Computed values

hybrid DFT (HSE06) gives PbFCl-type LaSF ((001) biaxial strain, ε = +1%) a calculated band gap of 2.28 eV. Experimentally, unstrained LaSF (P4/nmm) has a band gap of 2.8 eV (optical absorption edge).